{"formula": "W3MoS7Se", "sg": "P3m1", "xc": "r²SCAN+D3(BJ)-ATM", "remark": "doubtful", "orientationally averaged electronic relative permittivity ε_r,∞": 11.70}
{"formula": "NiCo5Pd2", "sg": "P3m1", "case": "+3% biaxial strain in the (0001) plane", "xc": "r²SCAN", "average DOS within approximately ±0.2 eV of the Fermi level [states/eV per atom]": 0.849, "spin polarization P close to the Fermi level [%]": -66.07, "largest on-site spin moment [Bohr magnetons]": 2.050}
{"formula": "Ti3W3Ru7", "sg": "R3m, No. 160", "xc": "PET-OMat-S (machine-learned potential)", "lowest ω_opt(Γ) (< 0 if imaginary) [1/cm]": -83.14}
{"formula": "NaLaHfSnO6", "sg": "I-4", "case": "-1.6% uniaxial strain along [110]", "xc": "PET-OMAD-S (machine-learned potential)", "strain energy per atom [meV atom⁻¹]": 2.243, "uniaxial stress (tension positive) [GPa]": -3.706}
{"formula": "NbMoS3Se", "case": "two-dimensional structure", "xc": "rev-vdW-DF2", "remark": "doubtful", "work function φ [eV]": 6.18}
{"formula": "AgLi", "sg": "P4/mmm, No. 123", "xc": "PET-OMat-S (machine-learned potential)", "heat of formation [eV per atom]": -0.23}
{"formula": "WTiC", "sg": "Pna21", "case": "-0.75% biaxial strain in the (001) plane", "xc": "PBE", "average DOS within approximately ±0.4 eV of the Fermi level [states/eV per atom]": 0.446, "strain energy per atom [meV atom⁻¹]": 2.192, "average in-plane stress (tensile positive) [GPa]": -3.686}
{"formula": "rock-salt LaSe", "xc": "PET-OMat-S (machine-learned potential)", "atomic volume [Å^3/atom]": 28.4, "experimental value": "volume = 27.60 Å³/atom (diffraction)"}
{"formula": "GeSb2Se4", "case": "sheet", "xc": "vdW-DF-cx", "heat of formation [eV per atom]": -0.21}
{"formula": "Tb3NiAlS7", "sg": "P63, No. 173", "xc": "PBE", "atomic volume [Å^3/atom]": 20.4}
{"formula": "ordered Ta1.5Nb0.5O5", "sg": "Pmm2, No. 25", "case": "ε_[001] = +4.5%, uniaxial", "xc": "HSE06@PBE", "calculated direct band gap [eV]": 4.514}
{"formula": "Na2Zn2O3", "sg": "P21/c, No. 14", "xc": "PBEsol", "orientationally averaged effective hole mass (harmonic average) [mₑ]": 0.638}
{"formula": "ordered GaP0.4As0.6", "sg": "R3m, No. 160", "case": "ε_[11-20] = +1.5%, uniaxial", "xc": "PBEsol", "average strain perpendicular to the loading direction [%]": -0.346}
{"formula": "YScV2Si4S4", "sg": "I4mm, No. 107", "xc": "LDA", "calculated E_gap [eV]": 0.00}
{"formula": "Ni3Pt", "sg": "Imm2", "xc": "PBEsol", "average DOS within approximately ±0.2 eV of the Fermi level [states/eV per atom]": 1.819, "average Fermi velocity [10⁵ m/s]": 1.868, "spin polarization P close to the Fermi level [%]": -76.75, "largest on-site spin moment [Bohr magnetons]": 0.706, "orientationally averaged unscreened plasma frequency [eV]": 5.294, "(ρλ)_avg over directions [10⁻¹⁶ Ω m²]": 6.017}
{"formula": "ZnNi2O4", "sg": "Fd-3m", "case": "+2.4% biaxial strain in the (111) plane", "xc": "PBE", "atomic volume [Å^3/atom]": 10.4}
{"formula": "Sn2GeSiO6", "sg": "R3, No. 146", "xc": "MACE-MPA-0 (machine-learned potential)", "atomic volume [Å^3/atom]": 15.1}
{"formula": "ordered Ge1.5Si1.5N4", "sg": "Pm, No. 6", "case": "ε_[010] = -2.25%, uniaxial", "xc": "PBEsol", "atomic volume [Å^3/atom]": 11.2}
{"formula": "CoPt2Si6", "sg": "P-3m1, No. 164", "xc": "MACE-MPA-0 (machine-learned potential)", "elastic modulus C11 [GPa]": 166.8, "elastic modulus C12 [GPa]": 135.8, "elastic modulus C13 [GPa]": 139.5, "elastic modulus C33 [GPa]": 229.5, "elastic modulus C44 [GPa]": 2.68}
{"formula": "Pb3Si5", "sg": "Pmm2, No. 25", "case": "ε_[100] = -1%, uniaxial", "xc": "r²SCAN", "average DOS within approximately ±0.2 eV of the Fermi level [states/eV per atom]": 0.223, "strain energy per atom [meV atom⁻¹]": 0.671, "uniaxial stress (tension positive) [GPa]": -0.628}
{"formula": "Sc3InN4", "sg": "C2/m", "case": "-1.5% biaxial strain in the (001) plane", "xc": "revTPSS", "electron effective mass [mₑ]": 0.33}
{"formula": "stannite-type Cu2HgSiTe4", "xc": "PBEsol", "atomic volume [Å^3/atom]": 27.3}
{"formula": "MoReTe4", "sg": "P-6m2, No. 187", "xc": "PW91", "net spin moment [μ_B/atom]": 0.05}
{"formula": "hexagonal diamond Si", "case": "(10-10)-plane biaxial strain: +1%, cell clamped out of plane", "xc": "PBE", "electron effective mass [mₑ]": 0.28, "experimental value": "unstrained Si (phase not stated): electron mass = 0.19 m_e (smallest effective mass)"}